Computed values

According to GGA-PBEsol, rocksalt indium nitride has a Voigt–Reuss–Hill shear modulus of 104.6 GPa, a Hill Young's modulus EH of 262.7 GPa, a second-order elastic constant C11 of 287.6 GPa, a second-order elastic constant C12 of 124.7 GPa, a second-order elastic constant C44 of 123.7 GPa and a highest zone-center phonon frequency of the computed cell of 479.0 cm^-1.
According to LDA, AsGaPTl in R3m has a Voigt–Reuss–Hill shear modulus of 34.28 GPa, a Hill Young's modulus EH of 87.91 GPa, a second-order elastic constant C11 of 119.0 GPa, a second-order elastic constant C12 of 44.67 GPa, a second-order elastic constant C13 of 37.04 GPa and a second-order elastic constant C33 of 130.2 GPa.
According to PET-OMAD-S (machine-learned potential), shandite Ni₃Pb₂S₂ has a Voigt–Reuss–Hill shear modulus of 24.30 GPa, a Hill Young's modulus EH of 64.98 GPa, a second-order elastic constant C11 of 90.37 GPa, a second-order elastic constant C12 of 55.12 GPa, a second-order elastic constant C13 of 51.31 GPa and a second-order elastic constant C33 of 101.7 GPa.
At the GGA-PBEsol level, Zn3HgTe4 in P-43m shows a Voigt–Reuss–Hill shear modulus of 20.63 GPa, a Hill Young's modulus EH of 54.27 GPa, a highest zone-center phonon frequency of the computed cell of 182.0 cm^-1, an E_mix (ref. ZnTe and HgTe, both F4̄3m) of 10.36 meV per atom, a ν (Hill average) of 0.316 and a polycrystalline longitudinal elastic wave velocity vl of 3.463 km s⁻¹.
According to LDA, Hg₄STe₃ in P4̄3m has a Voigt–Reuss–Hill shear modulus of 11.53 GPa, a Hill Young's modulus EH of 32.13 GPa, a highest zone-center phonon frequency of the computed cell of 231.6 cm^-1, an E_mix (ref. HgTe and HgS, both F4̄3m) of 23.29 meV per atom, a ν (Hill average) of 0.393 and a polycrystalline longitudinal elastic wave velocity vl of 2.856 km s⁻¹.
According to PET-OMat-S+D3(BJ) (machine-learned potential), GaN₂Y in P4̄m2 has a Voigt–Reuss–Hill shear modulus of 33.49 GPa, a Hill Young's modulus EH of 92.58 GPa, a second-order elastic constant C11 of 227.5 GPa, a second-order elastic constant C12 of 58.50 GPa, a second-order elastic constant C13 of 109.5 GPa and a second-order elastic constant C33 of 171.1 GPa.
According to PET-OMAD-S (machine-learned potential), Hg₂Pt in P4/mmm has a Voigt–Reuss–Hill shear modulus of 29.04 GPa, a Hill Young's modulus EH of 79.43 GPa, a second-order elastic constant C11 of 155.4 GPa, a second-order elastic constant C12 of 39.13 GPa, a second-order elastic constant C13 of 87.88 GPa and a second-order elastic constant C33 of 191.8 GPa.
At the GGA-PBEsol level, Ga₄N₃P in P4̄3m shows a Voigt–Reuss–Hill shear modulus of 81.67 GPa, a Hill Young's modulus EH of 206.7 GPa, a highest zone-center phonon frequency of the computed cell of 551.1 cm^-1, an E_mix (ref. GaP and GaN, both F4̄3m) of 206.6 meV per atom, a ν (Hill average) of 0.265 and a Vickers hardness HV from an empirical formula of 12.33 GPa.
At the PET-OMat-S (machine-learned potential) level, Al₅RhW₂ in P4/mmm shows a Voigt–Reuss–Hill shear modulus of 67.99 GPa, a Hill Young's modulus EH of 178.4 GPa, a second-order elastic constant C11 of 226.8 GPa, a second-order elastic constant C12 of 157.1 GPa, a second-order elastic constant C13 of 98.06 GPa and a second-order elastic constant C33 of 265.9 GPa.
According to GGA-PBEsol, calcium metasilicate (CaSiO₃) in R3̄c has a Voigt–Reuss–Hill shear modulus of 35.03 GPa, a Hill Young's modulus EH of 91.24 GPa, a second-order elastic constant C11 of 168.8 GPa, a second-order elastic constant C12 of 65.80 GPa and a second-order elastic constant C13 of 47.28 GPa.
At the GGA-PBEsol level, cubic rubidium selenide shows a Voigt–Reuss–Hill shear modulus of 7.03 GPa, a Hill Young's modulus EH of 18.30 GPa, a second-order elastic constant C11 of 26.74 GPa, a second-order elastic constant C12 of 9.78 GPa and a second-order elastic constant C44 of 6.20 GPa.
At the PET-OMAD-S (machine-learned potential) level, LiGa in Fd-3m shows a Voigt–Reuss–Hill shear modulus of 25.96 GPa, a Hill Young's modulus EH of 65.36 GPa, a second-order elastic constant C11 of 61.58 GPa, a second-order elastic constant C12 of 36.91 GPa, a second-order elastic constant C44 of 42.51 GPa and a ν (Hill average) of 0.259.
At the SevenNet-0 (machine-learned potential) level, CN₂NbZr₂ in P3̄m1 shows a Voigt–Reuss–Hill shear modulus of 100.8 GPa, a Hill Young's modulus EH of 269.9 GPa, a second-order elastic constant C11 of 404.7 GPa, a second-order elastic constant C12 of 204.7 GPa, a second-order elastic constant C13 of 225.3 GPa and a second-order elastic constant C33 of 384.2 GPa.
According to PET-OMAD-S (machine-learned potential), half-Heusler LiInSn in F-43m has a Voigt–Reuss–Hill shear modulus of 17.38 GPa, a Hill Young's modulus EH of 45.28 GPa, a second-order elastic constant C11 of 53.91 GPa, a second-order elastic constant C12 of 30.44 GPa, a second-order elastic constant C44 of 22.61 GPa and a ν (Hill average) of 0.303.
According to GGA-PBEsol, platinum(II) sulfide (PtS) in P4₂/mmc (-1.5% [001] uniaxial strain) has a Voigt–Reuss–Hill shear modulus of 32.21 GPa, a Hill Young's modulus EH of 90.33 GPa, a second-order elastic constant C11 of 219.2 GPa, a second-order elastic constant C12 of 67.41 GPa and a second-order elastic constant C13 of 144.2 GPa.
According to GGA-PBEsol, zincblende cadmium sulfide in F4̄3m (-1% equibiaxial strain in (111)) has a Voigt–Reuss–Hill shear modulus of 17.04 GPa, a Hill Young's modulus EH of 46.96 GPa, an energy relative to the unstrained structure of 1.567 meV per atom, an average in-plane stress (σxx + σyy)/2 (tensile > 0) of -0.970 GPa and a ν (Hill average) of 0.378. As measured, unstrained CdS (P63mc) has a Young's modulus of 45 GPa. As measured, unstrained CdS (hexagonal, P63mc) has a shear modulus of 15 GPa (polycrystal, 293 K) and a Poisson's ratio of 0.38 (polycrystal, 293 K).
At the PET-OMAD-S (machine-learned potential) level, Al₄AsSb₃ in P4̄3m shows a Voigt–Reuss–Hill shear modulus of 30.51 GPa, a Hill Young's modulus EH of 77.12 GPa, a highest zone-center phonon frequency of the computed cell of 349.0 cm^-1, an E_mix (ref. AlAs and AlSb, both F4̄3m) of 17.43 meV per atom, a ν (Hill average) of 0.264 and a Vickers hardness HV from an empirical formula of 4.607 GPa.
According to GGA-PBEsol, As₂SrZn₂ in P3̄m1 has a Voigt–Reuss–Hill shear modulus of 30.74 GPa, a Hill Young's modulus EH of 79.00 GPa, a second-order elastic constant C11 of 121.8 GPa, a second-order elastic constant C12 of 34.12 GPa and a second-order elastic constant C13 of 33.07 GPa.
At the PET-OMAD-S (machine-learned potential) level, Al₂InP₂Sb in I4̄m2 shows a Voigt–Reuss–Hill shear modulus of 31.45 GPa, a Hill Young's modulus EH of 81.24 GPa, a second-order elastic constant C11 of 113.6 GPa, a second-order elastic constant C12 of 30.17 GPa, a second-order elastic constant C13 of 51.23 GPa and a second-order elastic constant C33 of 92.49 GPa.
At the GGA-PBEsol level, Hg₄SeTe₃ in P4̄3m shows a Voigt–Reuss–Hill shear modulus of 13.61 GPa, a Hill Young's modulus EH of 37.01 GPa, a highest zone-center phonon frequency of the computed cell of 150.0 cm^-1, an E_mix (ref. HgTe and HgSe, both F4̄3m) of 8.095 meV per atom, a ν (Hill average) of 0.360 and a polycrystalline longitudinal elastic wave velocity vl of 2.804 km s⁻¹.
According to SevenNet-0 (machine-learned potential), Ag₂AuSn in P3m1 has a Voigt–Reuss–Hill shear modulus of 6.24 GPa, a Hill Young's modulus EH of 18.16 GPa, a second-order elastic constant C11 of 67.55 GPa, a second-order elastic constant C12 of 61.68 GPa, a second-order elastic constant C13 of 66.30 GPa and a second-order elastic constant C33 of 113.0 GPa.
According to GGA-PBEsol, gallium arsenide (GaAs) (-1.2% equibiaxial strain in (001)) has a Voigt–Reuss–Hill shear modulus of 43.48 GPa, a Hill Young's modulus EH of 109.0 GPa, an energy relative to the unstrained structure of 2.436 meV per atom, an average in-plane stress (σxx + σyy)/2 (tensile > 0) of -1.439 GPa and a ν (Hill average) of 0.253. Experimentally, unstrained GaAs (F-43m) has a shear modulus of 46.6 GPa, a Young's modulus of 117 GPa and a Poisson's ratio of 0.25.
At the PET-OMAD-S (machine-learned potential) level, BiCaNSr₂ in P4/mmm shows a Voigt–Reuss–Hill shear modulus of 39.71 GPa, a Hill Young's modulus EH of 93.00 GPa, a highest zone-center phonon frequency of the computed cell of 393.6 cm^-1, a ν (Hill average) of 0.171, a polycrystalline longitudinal elastic wave velocity vl of 4.231 km s⁻¹ and a transverse sound velocity vt of the polycrystalline aggregate of 2.665 km s⁻¹.
At the PET-OMAD-S (machine-learned potential) level, hexagonal titanium diboride (under 5 GPa pressure) shows a Voigt–Reuss–Hill shear modulus of 261.4 GPa, a Hill Young's modulus EH of 589.1 GPa, a second-order elastic constant C11 of 679.7 GPa, a second-order elastic constant C12 of 83.16 GPa, a second-order elastic constant C13 of 100.3 GPa and a second-order elastic constant C33 of 469.3 GPa. In the lab, TiB2 (P6/mmm) at ambient pressure shows a shear modulus of 263 GPa (isotropic average), a Young's modulus of 510 GPa (fibre, tensile), a C11 of 660 GPa (single crystal, dynamic resonance), a C12 of 56.5 GPa (single crystal, 300 K, rectangular parallelepiped resonance), a C13 of 98.4 GPa (single crystal, 300 K, rectangular parallelepiped resonance) and a C33 of 439.3 GPa (single crystal).
At the PET-MAD-S 1.6 (machine-learned potential) level, AlCuRu₂ in Fm3̄m shows a Voigt–Reuss–Hill shear modulus of 83.84 GPa, a Hill Young's modulus EH of 221.9 GPa, a second-order elastic constant C11 of 364.4 GPa, a second-order elastic constant C12 of 79.36 GPa, a second-order elastic constant C13 of 184.4 GPa and a second-order elastic constant C33 of 257.9 GPa.
At the LDA level, zincblende zinc sulfide in F4̄3m shows a Voigt–Reuss–Hill shear modulus of 37.84 GPa, a Hill Young's modulus EH of 99.18 GPa, a second-order elastic constant C11 of 117.8 GPa, a second-order elastic constant C12 of 71.83 GPa, a second-order elastic constant C44 of 52.88 GPa and a ν (Hill average) of 0.310. In the lab, it shows a shear modulus of 33 GPa (cubic, polycrystal, 293 K), a Young's modulus of 74.5 GPa (zinc blende), a C11 of 104 GPa (cubic, single crystal), a C12 of 64.8 GPa (cubic (-43m), single crystal), a C44 of 45.1 GPa (cubic, single crystal, 298 K, adiabatic) and a Poisson's ratio of 0.31 (sphalerite).
At the GGA-PBEsol level, 2H-SiC in P63mc (+1% biaxial strain in the (0001) plane) shows a Voigt–Reuss–Hill shear modulus of 181.2 GPa, a Hill Young's modulus EH of 421.2 GPa, a second-order elastic constant C11 of 476.7 GPa, a second-order elastic constant C12 of 93.59 GPa and a second-order elastic constant C13 of 50.45 GPa. In the lab, unstrained SiC (α, P63mc) shows a shear modulus of 179 GPa and a Young's modulus of 410 GPa (ceramic of density 3.10 g/cm3).
At the LDA level, 3C-aluminum nitride shows a Voigt–Reuss–Hill shear modulus of 123.8 GPa, a Hill Young's modulus EH of 310.6 GPa, a second-order elastic constant C11 of 300.4 GPa, a second-order elastic constant C12 of 166.6 GPa and a second-order elastic constant C44 of 186.7 GPa. In the lab, AlN (P63mc) shows a shear modulus of 126 GPa (ceramic, hot-pressed) and a Young's modulus of 350 GPa (typical value).
According to GGA-PBEsol, zinc-blende InSb in F-43m has a Voigt–Reuss–Hill shear modulus of 20.28 GPa, a Hill Young's modulus EH of 52.51 GPa, a second-order elastic constant C11 of 60.53 GPa, a second-order elastic constant C12 of 33.57 GPa, a second-order elastic constant C44 of 26.67 GPa and a highest zone-center phonon frequency of the computed cell of 172.2 cm^-1. In the lab, InSb (F-43m) shows a shear modulus of 24.2 GPa (zincblende, isotropic polycrystal average), a Young's modulus of 61.9 GPa (zincblende, isotropic polycrystal average), a C11 of 67.2 GPa (ZnS type, single crystal, adiabatic), a C12 of 37.88 GPa (single crystal, 0 K, ultrasonic pulses) and a C44 of 30.2 GPa (ZnS type, single crystal, adiabatic).
According to GGA-PBEsol, magnesium oxide (MgO) has a Voigt–Reuss–Hill shear modulus of 124.9 GPa, a Hill Young's modulus EH of 296.4 GPa, a second-order elastic constant C11 of 291.9 GPa, a second-order elastic constant C12 of 90.32 GPa and a second-order elastic constant C44 of 144.2 GPa. As measured, it has a shear modulus of 129 GPa (isotropic-solid value), a Young's modulus of 332 GPa (polycrystal), a C11 of 297.08 GPa (single crystal, 298 K), a C12 of 95.1 GPa (rock salt, single crystal, 300 K, Brillouin light scattering with XRD) and a C44 of 151.4 GPa (NaCl type, single crystal).
At the PET-OMAD-S (machine-learned potential) level, c-boron nitride shows a Voigt–Reuss–Hill shear modulus of 337.1 GPa, a Hill Young's modulus EH of 772.5 GPa, a second-order elastic constant C11 of 707.3 GPa, a second-order elastic constant C12 of 191.8 GPa, a second-order elastic constant C44 of 403.4 GPa and a ν (Hill average) of 0.146. In the lab, it shows a shear modulus of 405 GPa (cubic, polycrystal, 298 K), a Young's modulus of 890 GPa (cubic), a C11 of 820 GPa, a C12 of 190 GPa (cubic, 298 K), a C44 of 480 GPa (cubic) and a Poisson's ratio of 0.121 (cubic, 298 K, isotropic aggregate average from single-crystal elastic constants).
At the GGA-PBEsol level, B1 lead selenide shows a Voigt–Reuss–Hill shear modulus of 30.42 GPa, a Hill Young's modulus EH of 76.81 GPa, a second-order elastic constant C11 of 138.8 GPa, a second-order elastic constant C12 of 11.49 GPa and a second-order elastic constant C44 of 17.62 GPa. Measurements on it find a shear modulus of 25.3 GPa (rock salt, ultrasonic sound velocity), a Young's modulus of 65.2 GPa (300 K, from measured sound speeds, ultrasonic pulse-echo), a C11 of 124 GPa (cubic), a C12 of 19.7 GPa (rock salt, 77.4 K) and a C44 of 15.9 GPa (300 K).